DFT results

BiSb4Sc5 (space group Immm)
functional: r²SCAN+rVV10
bulk elastic modulus: 71 GPa

Mg2ScZr (space group P4mm)
functional: DFT (r2SCAN)
bulk elastic modulus: 56 GPa

C17H14CoN2O4 (space group P-1)
functional: r²SCAN+rVV10
bulk elastic modulus: 20 GPa

double perovskite Ca2FeO6Sb
functional: r²SCAN+U
bulk elastic modulus: 170 GPa

K3PbIrO6 (space group R-3c)
functional: DFT (r2SCAN)
bulk elastic modulus: 51 GPa

BaMg2V2O8 (space group R-3)
functional: DFT (r2SCAN)
bulk elastic modulus: 74 GPa

HfB12 (space group Fm-3m)
functional: DFT (r2SCAN)
bulk elastic modulus: 242 GPa

Al2NbTi5 (space group I4/mmm)
functional: DFT (r2SCAN)
bulk elastic modulus: 120 GPa

F6In2Mn (space group P-1)
functional: r²SCAN+U
bulk elastic modulus: 60 GPa

P-AlCTi3
functional: DFT (r2SCAN)
bulk elastic modulus: 162 GPa
experimental value: bulk modulus = 140.4 GPa (powder)

Cr8GaS16Zn3 (space group R3m)
functional: DFT (r2SCAN)
bulk elastic modulus: 89 GPa

MgPtSi (space group Pnma)
functional: DFT (r2SCAN)
bulk elastic modulus: 131 GPa

CIrV2 (space group P6_3/mmc)
functional: DFT (r2SCAN)
bulk elastic modulus: 293 GPa

Na5Sm4Si4O16F (space group I-4)
functional: DFT (r2SCAN)
bulk elastic modulus: 109 GPa

Mn2Rh3Sb (space group P-3m1)
functional: DFT (r2SCAN)
bulk elastic modulus: 187 GPa

lithium nickelate (space group C2/m)
functional: r²SCAN+U
bulk elastic modulus: 136 GPa

La6CO5 (space group C2/m)
functional: DFT (r2SCAN)
bulk elastic modulus: 126 GPa

Ni5YZn7 (space group Imm2)
functional: DFT (r2SCAN)
bulk elastic modulus: 132 GPa

Y3Pd2Sn4 (space group C2/m)
functional: DFT (r2SCAN)
bulk elastic modulus: 72 GPa

perovskite LaNO2Zr
functional: DFT (r2SCAN)
bulk elastic modulus: 182 GPa

KNaO4S (space group P3m1)
functional: DFT (r2SCAN)
bulk elastic modulus: 40 GPa

Sb8Sc3Y5 (space group R-3m)
functional: r²SCAN+rVV10
bulk elastic modulus: 68 GPa

Sr2Ca4Bi3F2 (space group I4/mmm)
functional: r²SCAN+rVV10
bulk elastic modulus: 42 GPa

PdSY2 (space group Cmcm)
functional: DFT (r2SCAN)
bulk elastic modulus: 92 GPa

Al6NiRu5 (space group Immm)
functional: DFT (r2SCAN)
bulk elastic modulus: 212 GPa

CrMn6V5 (space group Immm)
functional: DFT (r2SCAN)
bulk elastic modulus: 90 GPa

In3MoZr4 (space group P4/mmm)
functional: DFT (r2SCAN)
bulk elastic modulus: 106 GPa

C9H13NOS2 (space group P2_1/m)
functional: r²SCAN+rVV10
bulk elastic modulus: 12 GPa

Cu2(CH4N2S)(CN)2 (space group P2_1)
functional: DFT (r2SCAN)
bulk elastic modulus: 22 GPa

MnVF4 (space group P21/c)
functional: r²SCAN+U
bulk elastic modulus: 99 GPa

Ca3Mg2 (space group P4/mbm)
functional: DFT (r2SCAN)
bulk elastic modulus: 24 GPa

Ag2S3Si (space group Cmc2_1)
functional: DFT (r2SCAN)
bulk elastic modulus: 57 GPa